Calculated properties

Task: estimate the HSE result for α-ZnP2 (space group #96).
Answer: calculated band gap 2.19 eV
In the lab, it shows a band gap of 2.21 eV (optical spectra).

Q: What does r²SCAN give for CrTiC2 (space group #166)?
A: The formation energy is -0.43 eV per atom.

Task: estimate the r2SCAN, with independent particles result for half-Heusler SnCuMg.
Answer: film's extinction coefficient k at 193 nm 1.84 and film's refractive index n at 193 nm 0.72

Task: estimate the HSE result for Hg2CuBS4 (space group #121).
Answer: calculated band gap 1.40 eV

Q: What does r²SCAN give for Pd5InTe (space group P4/mmm)?
A: The shear modulus is 38 GPa and the Young's modulus is 104 GPa.

Q: What does r2SCAN+U, for one domain at 0 K give for Ba2VSi2O8 (space group P4bm)?
A: The size of the longitudinal piezoelectric coefficient d along c is 7.8 pC/N.

Q: What does r2SCAN+U+rVV10 give for Mn2PbCl6 (2-1-12) (space group #162)?
A: The surface energy is 0.34 J/m².

Task: estimate the r2SCAN+rVV10 result for Co2SrGe2 (space group #139) (remark: the magnetic order is undecided).
Answer: largest atomic moment 0.73 μB, magnetisation 0.00 T, size of the spin polarisation at Fermi level 0.00 % and lead of parallel spins over the best other order -3 meV per magnetic atom

Task: estimate the HSE result for GaMg2CuTe4 (space group #121).
Answer: calculated least direct gap 1.90 eV

Task: estimate the r²SCAN result for monoclinic FeUGe.
Answer: bulk modulus 96 GPa

Task: estimate the r²SCAN result for Ca3TeO6 (space group P21/c).
Answer: lattice thermal conductivity along a at 300 K by the Boltzmann equation in r2SCAN 3.23 W/(m K), lattice thermal conductivity along b at 300 K by the Boltzmann equation in r2SCAN 3.41 W/(m K), lattice thermal conductivity along c at 300 K by the Boltzmann equation in r2SCAN 3.42 W/(m K), free path beyond which half of the heat is carried at 300 K by the Boltzmann equation in r2SCAN 26.2 nm, mean lattice thermal conductivity with one isotope of each element at 300 K by the Boltzmann equation in r2SCAN 3.30 W/(m K) and share of the heat-carrying phonons' scattering that is by four-phonon collisions at 300 K by the Boltzmann equation in r2SCAN 16.4 %

Task: estimate the Boltzmann equation in r2SCAN result for HgLi2SiTe4 (space group #121).
Answer: share of the lattice thermal conductivity that is tunnelling between modes at 300 K by the Boltzmann equation in r2SCAN 5.15 %, ratio of the best direction's lattice thermal conductivity to the worst's at 300 K by the Boltzmann equation in r2SCAN 1.42, lattice thermal conductivity in r2SCAN at 300 K in the worst direction 1.20 W/(m K), mean width of the phonons, as a share of their frequency, at 300 K by the Boltzmann equation in r2SCAN 2.94 % and mean lattice thermal conductivity at 300 K by the Boltzmann equation in r2SCAN 1.54 W/(m K)